Task: estimate the HSE06+D3 result for CrB-type yttrium monosilicide.
Answer: enthalpy of formation -1.03 eV atom⁻¹
When it is measured, the formation enthalpy is -135 kJ/mol (298 K).

Q: What does AM05 give for ErPt3 (Pm-3m)?
A: The enthalpy of formation is -1.05 eV atom⁻¹.
In experiments on it, the formation enthalpy is -370 kJ/mol (give or take 0.019, by direct synthesis calorimetry).

Task: estimate the vdW-DF-cx result for AlB2-type LuB2 (P6/mmm).
Answer: enthalpy of formation -0.78 eV atom⁻¹

Task: estimate the vdW-DF2 result for orthorhombic calcium silicon nitride.
Answer: enthalpy of formation -1.26 eV atom⁻¹

Q: What does HSE06 hybrid DFT give for A15 niobium-germanium (Pm-3n, cubic)?
A: The enthalpy of formation is -0.39 eV atom⁻¹.

Q: What does PET-OMat (a learned potential that was trained on PBE), at its own relaxed structure and not DFT's give for rock-salt titanium mononitride (Fm-3m, cubic)?
A: The enthalpy of formation is -1.72 eV atom⁻¹.
Measurements on TiN (Fm-3m) find a formation enthalpy of -338 kJ/mol (fcc).

Task: estimate the MS2 result for dolerophanite (copper oxysulfate).
Answer: enthalpy of formation -0.98 eV atom⁻¹
As measured, it has a formation enthalpy of -917 kJ/mol (powder, 298.15 K, HCl solution calorimetry).

Task: estimate the HSE06, corrected for spin-orbit coupling result for Ti2SnC MAX phase (P63/mmc).
Answer: enthalpy of formation -0.81 eV atom⁻¹

Task: estimate the AM05 result for 2D layered perovskite cesium antimony iodide.
Answer: enthalpy of formation -0.89 eV atom⁻¹

Task: estimate the r2SCAN meta-GGA result for tetragonal CsAuI3 perovskite (I4/mmm).
Answer: enthalpy of formation -0.84 eV atom⁻¹

Q: What does r2SCAN-L give for chalcopyrite zinc germanium arsenide?
A: The enthalpy of formation is -0.20 eV atom⁻¹.
As measured, it has a formation enthalpy of -73.2 kJ/mol.

Q: What does DFT-LDA give for yttrium aluminum garnet (Y3Al5O12)?
A: The enthalpy of formation is -3.66 eV atom⁻¹.
In experiments on Y3Al5O12 (Ia-3d), the formation enthalpy is -7177 kJ/mol (298 K, calorimetry).